r2SCAN gives Mg8IrGa2 in C2/m a mean atomic volume of 19.4 Å³ per atom.

r2SCAN gives B2Ni6P in Immm, no. 71 a mean atomic volume of 9.3 Å³ per atom.

r2SCAN gives C3Ga3Ta4V2 in C2/c, no. 15 a mean atomic volume of 13.4 Å³ per atom.

r2SCAN+rVV10 predicts that ordered Sn2SbTe0.5Se0.5 in Fmm2, no. 42 has a mean atomic volume of 28.9 Å³ per atom.

r2SCAN+U predicts that F4NaPu in P4/mmm, no. 123 has a mean atomic volume of 14.4 Å³ per atom.

r2SCAN gives InIrMgRh in F-43m, no. 216 a mean atomic volume of 15.7 Å³ per atom.

r2SCAN gives K2Pt(H2O2)(CN)4 in C2/c, no. 15 a mean atomic volume of 15.8 Å³ per atom.

r2SCAN gives B2GdK3O6 in Pnnm, no. 58 a mean atomic volume of 15.0 Å³ per atom.

r2SCAN+rVV10 predicts that B2EuH14N2 in Pbcn, no. 60 has a mean atomic volume of 8.8 Å³ per atom.

r2SCAN gives CdKLiS2 in P3m1, no. 156 a mean atomic volume of 23.3 Å³ per atom.

Measurements on Br3MnRb (P63/mmc) find a volume of 31.43 Å³/atom (diffraction). r2SCAN+U+rVV10 gives Br3MnRb in P63/mmc, no. 194 a mean atomic volume of 30.6 Å³ per atom.

r2SCAN+rVV10 gives Au5Ba12Pt in C2/m, no. 12 a mean atomic volume of 47.4 Å³ per atom.

r2SCAN+rVV10 predicts that C30H36N2O2 in P-1, no. 2 has a mean atomic volume of 8.2 Å³ per atom.

r2SCAN+rVV10 gives Ba6AuAs2P in P21/c a mean atomic volume of 39.9 Å³ per atom.

r2SCAN gives BiTiZr in P4/nmm, no. 129 a mean atomic volume of 21.8 Å³ per atom.

r2SCAN predicts that CoMgNi in Imma, no. 74 has a mean atomic volume of 13.2 Å³ per atom.

r2SCAN predicts that MnOPmSe2 in P4/nmm, no. 129 has a mean atomic volume of 20.2 Å³ per atom.

r2SCAN predicts that AsClZn2 in I-42d, no. 122 has a mean atomic volume of 23.3 Å³ per atom.

r2SCAN predicts that NbPd2Zn in P4/mmm, no. 123 has a mean atomic volume of 15.0 Å³ per atom.

r2SCAN predicts that K4LaPu3O12 in I4/mmm has a mean atomic volume of 16.2 Å³ per atom.

r2SCAN+rVV10 predicts that Cu2GeTe2Se in Cmc21 has a mean atomic volume of 24.6 Å³ per atom.

r2SCAN gives Ce3In11Pd in P4/mmm, no. 123 a mean atomic volume of 25.1 Å³ per atom.

r2SCAN predicts that AgGa3Mg in P21/m, no. 11 has a mean atomic volume of 18.0 Å³ per atom.

r2SCAN+rVV10 predicts that C17H12ClNO2 in P-1 has a mean atomic volume of 9.6 Å³ per atom.